InAgRb2I6 (P2_1/c) by r2SCAN+rVV10 => mass density 4.95 g/cm3, energy relative to the most stable decomposition products 17 meV atom⁻¹, cohesive energy 2.61 eV/atom
BeP2O6 (P21/c) by r²SCAN => ΔHf -2.50 eV/atom
Cs3P7 (Cm) by HSE06 => calculated smallest direct gap 3.01 eV
Tm5Si3C (P6_3/mcm) by r²SCAN => mass density 8.33 g/cm3, energy relative to the most stable decomposition products 32 meV atom⁻¹, electronic density of states at the Fermi level N(EF) 0.65 per eV per atom
LiCo2Ge4 (R-3m) by r²SCAN => volume per atom 13.4 A^3/atom
Lu2S3 (lutetium sesquisulfide) (Pnma) by PBE => calculated Eg 0.71 eV [measured: Lu2S3 (R-3c): band gap = 3.44 eV (295 K, optical absorption edge)]
Mg7Dy (R-3m) by PBE (remark: 4f moments left out) => net magnetic moment μ 0.00 Bohr magnetons per atom
Na3LuSnO5 (C2/m) by r²SCAN => mass density 5.89 g/cm3, energy relative to the most stable decomposition products 29 meV atom⁻¹, cohesive energy 4.85 eV/atom
TcMoCl7 (C2/m) by r2SCAN+U+rVV10 => mass density 3.33 g/cm3, energy relative to the most stable decomposition products 3 meV atom⁻¹
LaCaF5 (I-4m2) by r²SCAN => calculated Eg 6.68 eV
Co2Sc7Te2 (Imm2), no spin by r²SCAN => shear modulus μ 35 GPa, Young's modulus 91.5 GPa
BaTeO3 (P21/m) by r2SCAN+rVV10 => mass density 5.67 g/cm3, energy relative to the most stable decomposition products -28 meV atom⁻¹, cohesive energy 4.81 eV/atom
ScCmO3 (Pnma) by HSE06 => calculated Eg 5.72 eV
Cs2Se (dicesium selenide) (Pnma) by r2SCAN+rVV10 => volume per atom 42.7 A^3/atom
KF·2H2O (Pmc2_1) by PBE0 => PBE0 band gap 8.05 eV
VCaSrO4 (P4/nmm) by r2SCAN+U => ΔHf -3.02 eV/atom